First-principles data

| Crystal | Space group | Case | Method | Remark | Result | measured |
|---|---|---|---|---|---|---|
| Sr2MgH6 | P-3m1 | Li on Sr's site, in equilibrium with the phases into which the crystal would decompose | r²SCAN with HSE06 band edges | - | energy of defect formation with the Fermi level at the gap centre 1.62 eV | - |
| MnSrSbF | No. 129 | (101) face, Sb termination above MnF | r2SCAN | - | surface energy γ 0.74 J/m^2 | - |
| chalcopyrite InCuS$_2$ | No. 122 | native S interstitial (S$_{i}$) | r²SCAN with HSE06 band edges | - | zero-phonon line (ZPL) for electron capture at q = +1 0.86 eV; Franck–Condon shift for electron capture at charge +1 0.46 eV; emission maximum assuming radiative electron capture by a center of charge +1 0.40 eV; FWHM at 300 K of the luminescence from electron capture by a centre of charge +1 0.37 eV | - |
| Ba$_4$O$_3$ | No. 215 | O-site F (FO) | HSE06 | - | transition level ε(0/+1) measured from the VBM 0.44 eV; transition level ε(0/+1) measured down from the CBM 0.02 eV | - |
| ordered W$_{0.25}$Mo$_{0.75}$ | No. 71 | (101) face, W termination above Mo and, on the other side, Mo termination above Mo and Mo | r2SCAN | - | avg. surface energy γ$_s$ 3.54 J/m^2; mean direction-averaged surface stress (tensile positive) 3.2 N/m | - |
| W2Se3S | P-6m2 | (0001) surface, ending in Se over W, Se and S, from the bulk band edges | r²SCAN+rVV10 | - | E$_{vac}$ − E$_{VBM}$ 5.09 eV | - |
| V$_2$Mg$_2$O$_7$ | No. 2 | native Mg interstitial (Mg$_{i}$), in the growth that favours it most | r²SCAN with HSE06 band edges | further charges may be stable | defect formation energy of the +2 charge state for E$_F$ at the valence band edge -3.95 eV; defect formation energy of the +1 charge state for E$_F$ at the valence band edge -1.24 eV; defect formation energy of the 0 charge state for E$_F$ at the valence band edge 2.21 eV | - |
| Bi$_4$Ba$_{10}$O$_3$ | No. 139 | (101) face, a half-occupied layer of BaO termination above Ba, BaO and Ba | r²SCAN+rVV10 | - | isotropic surface stress f (tensile positive) 0.8 N/m | - |
| fresnoite (TiBa$_2$Si$_2$O$_8$) | - | Ti antisite on the Si site (TiSi) | r²SCAN with HSE06 band edges | further charges may be stable | zero-phonon line (ZPL) for electron capture at q = +1 4.85 eV; Franck–Condon shift for electron capture at charge +1 1.39 eV; mean phonon energy ħω for electron capture at q = +1 72 meV; configuration-coordinate crossing-point barrier for electron capture by the +1 charge state 2.17 eV; emission maximum assuming radiative electron capture by a center of charge +1 3.47 eV; FWHM at 300 K of the luminescence from electron capture by a centre of charge +1 0.79 eV | - |
| NiAs-type SnPt | - | (0001) face, Pt termination above Sn | r2SCAN | - | WF 4.76 eV | - |
| Ag$_2$TeO$_4$ | No. 15 | (10$\bar{2}$) face, O termination above O, O and 2 O | r2SCAN | - | surface energy γ 0.65 J/m^2 | - |
| BiGd$_3$O$_3$ | No. 12 | - | r2SCAN | - | volume 19.6 Å³/atom | - |
| In$_4$IrLa | No. 63 | (100) face, In4IrLa termination above In4IrLa | r2SCAN | - | surface energy γ 1.01 J/m^2 | - |
| ZrSi$_2$O$_6$ | No. 15 | (110) face, O termination above ZrO | r2SCAN | - | surface energy γ 0.97 J/m^2 | - |
| Al$_3$O$_3$N | No. 166 | Al-site Si (SiAl), site 9d at 0.5 0 0.5 | r²SCAN with HSE06 band edges | further charges may be stable | transition level ε(-1/+1) measured from the VBM 5.63 eV; transition level ε(-1/+1) measured down from the CBM 0.23 eV | - |
| In$_5$AgTe$_8$ | No. 111 | - | r²SCAN+rVV10 | - | distance to the convex hull 0.0 meV per atom; energy of cohesion 3.00 eV per atom; mass per unit volume 5.78 g cm⁻³; SOC-corrected formation energy -0.393 eV per atom | formation enthalpy = -507 kJ/mol, or -0.375 eV per atom (at 298 K, by electromotive force measurements) |
| Mn(H$_2$PO$_4$)$_2$·2H$_2$O | No. 14 | (100) face, a half-occupied layer of O termination above H | r²SCAN+U+rVV10 | - | outward displacement of the outermost O atoms relative to the slab centre 0.14 Å | - |
| BaAgSb | P63/mmc | interstitial Ag, in the growth that favours it most | r²SCAN+rVV10 with HSE06 band edges | - | energy of defect formation with the Fermi level at the gap centre 1.76 eV | - |
| K2SrP4O12 | I-4 | interstitial O | r²SCAN with HSE06 band edges | - | unpaired electron count at charge +1 1; unpaired electron count at charge 0 0.00; unpaired electron count at charge -1 1; unpaired electron count at charge -2 0.00 | - |
| Bi$_{11}$Ba$_{13}$O$_{36}$ | No. 2 | ($\bar{1}$21) face, O termination above Ba$_{12}$O$_{10}$ and, on the other side, 4 O termination above 2 O | r2SCAN | - | avg. surface energy γ$_s$ 0.77 J/m^2; mean direction-averaged surface stress (tensile positive) 0.6 N/m | - |
| CrB-type PtZr | - | (001) face, PtZr termination above PtZr | r2SCAN | - | outward displacement of the outermost Zr atoms relative to the slab centre -0.12 Å; outward displacement of the outermost Pt atoms relative to the slab centre -0.09 Å | - |
| RhTaGe | No. 62 | P in dilute solid solution | r2SCAN | it replaces Ge | enthalpy of solution at saturation -0.06 eV; solute relaxation volume -3.6 Å³ per solute atom | - |
| MoS0.229Se1.771 | R3m | random alloy | HSE06 | - | calculated energy band gap 1.42 eV | - |
| IrTe$_2$ | No. 12 | (20$\bar{1}$) face, Te termination above Te and Ir | r2SCAN | - | outward displacement of the outermost Te atoms relative to the slab centre -0.19 Å | - |